[HSE06] In2Al2PAs3 [Cmm2], +3% biaxial strain in the (001) plane: computed band gap = 1.58 eV
[HSE06] Ir6Al5Si [Cmmm], keeping the Co6Al5Si lattice: computed band gap = 0.00 eV
[WC] Ag4Au5Pd [P2/m]: computed band gap = 0.00 eV
[r²SCAN] Na2CuSbS4 [Amm2], biaxially strained by +3% in the (001) plane: volume = 25.4 Å³/atom
[PET-OMat-S (machine-learned potential)] CoSc2O [R-3m]: volume = 14.5 Å³/atom
[r²SCAN] TiNb7 [P4/mmm]: volume = 17.9 Å³/atom
[PBEsol] LiCo3C [Pm-3m]: net magnetic moment = 0.40 μB/atom
[HSE06] BaGa2B2O7 [Cmcm]: lattice constant a = 11.79 Å, lattice constant b = 8.701 Å, lattice constant c = 5.841 Å, density = 4.548 g/cm³, mean distance to the nearest neighbour = 1.636 Å; vs observed: a = 11.743, b = 8.708, c = 5.804 Å (X-ray powder diffraction, on the paper's own axes)